DFT results

crystal  space group  case  expt.  method  remark  result
InAlN2  P3m1  -2% biaxial strain in the (0001) plane  -  PBE  -  lowest optical-branch frequency at the BZ center (negative for an imaginary mode) 139.1 cm^-1
MoO$_2$Br$_2$  No. 9  +4.5% shear strain between [001] and [010]  -  rev-vdW-DF2  -  average distance from each atom to its closest neighbor 2.038 angstrom; shortest center-to-vertex distance in the Mo coordination polyhedron 1.740 angstrom; maximum distance from Mo to its first-shell neighbors 1.765 angstrom
NiO  -  ultrathin sheet, +1.6% uniaxial strain in its plane, at right angles to a shortest lattice vector, other dimensions held  -  CHGNet 0.3.0 (machine-learned potential)  -  total energy per atom referenced to zero strain 1.222 meV atom⁻¹; in-plane uniaxial stress (+ tensile, − compressive) 0.538 N/m
WMo$_3$S$_8$  No. 25  +0.8% biaxial strain in the (001) plane  -  GFN1-xTB (tight binding)  doubtful: it relaxed to a cell whose proportions differ from the given one's by over 8%  atomic volume 18 Å³ per atom
β-GaSe  No. 194  -  -  rev-vdW-DF2  -  polycrystalline shear modulus in the Voigt-Reuss-Hill approximation 17.97 GPa; VRH Young's modulus 44.74 GPa; elastic tensor component C$_{11}$ 90.11 GPa; elastic tensor component C$_{12}$ 23.06 GPa; elastic tensor component C$_{13}$ 9.15 GPa
Eu$_3$Co$_4$Si$_4$  No. 71  -  -  PBE+U  -  unit-cell parameter a 3.938 angstrom; lattice constant b 4.196 angstrom; c lattice constant 23.90 angstrom
ZrTiMoC  No. 187  -  -  PBE  -  theoretical E$_g$ 0.0 eV
MgCo$_3$O$_4$  No. 10  -2.4% uniaxial strain along [010]  -  PBEsol  -  maximum distance from Mg to its first-shell neighbors 2.081 angstrom; average Poisson strain 0.680 %
MgSnN$_2$  No. 160  -  -  PBEsol  -  atomic volume 14 Å³ per atom
NdSH  P4/nmm  -  -  HSE06  -  theoretical E$_g$ 0.5 eV
GeScSb$_3$S$_7$  No. 156  -  -  rVV10  -  formation energy per atom -0.7 eV atom⁻¹
Pb$_2$SnTiO$_6$  No. 99  -  -  PBE0  -  theoretical direct gap E$_g$,dir 4.061 eV
LaCu$_4$Al$_8$  No. 139  -  -  rSCAN  doubtful: it includes the strain energy of another functional's geometry  formation energy per atom -0.3 eV atom⁻¹
GaAl$_2$BN$_4$  No. 156  -  -  PBE  -  elastic tensor component C$_{13}$ 90.98 GPa; elastic tensor component C$_{33}$ 502.4 GPa; elastic tensor component C$_{44}$ 99.04 GPa
Lu$_2$AgGa  No. 123  at 6 GPa  -  PBE+SOC  -  density of electronic states g(E) within roughly 0.2 eV on either side of the Fermi level 0.524 states/eV per atom
Mo$_4$Te$_3$S$_5$  No. 8  -1% biaxial strain in the (100) plane  -  GLLB-SC  -  theoretical direct gap E$_g$,dir 1.117 eV
Mg$_2$SnGeO$_6$  No. 146  -  -  PBE  -  unit-cell parameter a 5.176 angstrom; c lattice constant 14.03 angstrom; ρ$_{calc}$ 5.139 g cm⁻³; average distance from each atom to its closest neighbor 1.977 angstrom; shortest center-to-vertex distance in the Ge coordination polyhedron 1.903 angstrom; maximum distance from Ge to its first-shell neighbors 1.997 angstrom
Ru$_3$IrO$_8$  No. 10  -  -  GFN1-xTB (tight binding)  without LO-TO splitting  maximum zone-center phonon frequency (no LO-TO splitting) 586 cm^-1
CuNi$_3$Sn$_2$Bi  No. 8  +2% uniaxial strain along [001]  -  revTPSS  -  density of electronic states g(E) within roughly 0.2 eV on either side of the Fermi level 0.519 states/eV per atom
IrPt$_4$Al$_7$  No. 10  -  -  r²SCAN  -  theoretical E$_g$ 0.0 eV
CoPt$_2$Ni  No. 156  -  -  EAM (force field)  -  elastic tensor component C$_{44}$ 60.33 GPa; Poisson's ratio from the Hill-averaged bulk and shear moduli 0.371; polycrystalline longitudinal sound velocity 4.287 km s⁻¹; aggregate shear-wave velocity V$_S$ 1.943 km s⁻¹; Debye temperature from elastic constants 277.7 K
Zr$_2$Mo$_5$CrN$_8$  No. 10  at 3 GPa  -  r²SCAN  -  maximum distance from N to its first-shell neighbors 2.268 angstrom; change in cell volume -0.915 %
Li$_2$CdCoF$_7$  No. 46  -  -  r²SCAN  -  net magnetic moment μ 0.0 Bohr magnetons per atom
Ti$_2$RuAl$_3$  No. 119  +1.2% biaxial strain in the (001) plane  -  PET-OMat-S (machine-learned potential)  -  atomic volume 16 Å³ per atom
2H graphite (C)  -  +0.5% biaxial strain in the (0001) plane  unstrained C (graphite, P63/mmc): band gap = 0.0 eV (0 K)  rev-vdW-DF2  -  theoretical E$_g$ 0.0 eV
ScPtSn$_2$  No. 123  -  -  PBEsol  -  density of electronic states g(E) within roughly 0.2 eV on either side of the Fermi level 0.485 states/eV per atom
BP  -  ultrathin sheet  -  PBE  -  conduction band minimum below the vacuum level 4.3 eV
CuPt-ordered Ga$_2$PAs  -  -  Ga2PAs (alloy, F-43m): band gap = 2.0 eV (300 K)  BLYP  -  theoretical E$_g$ 0.2 eV
HfO2  Pbca  -  volume = 11.04 Å³/atom (diffraction)  MACE-MPA-0 (machine-learned potential)  -  atomic volume 13 Å³ per atom
Sr$_2$TiZrO$_6$  No. 123  -  -  rigid-ion Morse (force field)  -  atomic volume 13 Å³ per atom
2H-CrSe$_2$  -  +1% biaxial strain in the (0001) plane  CrSe2 (1H (trigonal prismatic) monolayer, P63/mmc): band gap = 0.75 eV (monolayer, film, nanostructure, scanning tunneling spectroscopy)  GW (G₀W₀@PBE)  -  theoretical E$_g$ 0.8 eV
Cs$_4$FeGe$_2$O$_7$  No. 2  -  -  r²SCAN  -  largest local magnetic moment (spin contribution) 3.640 μB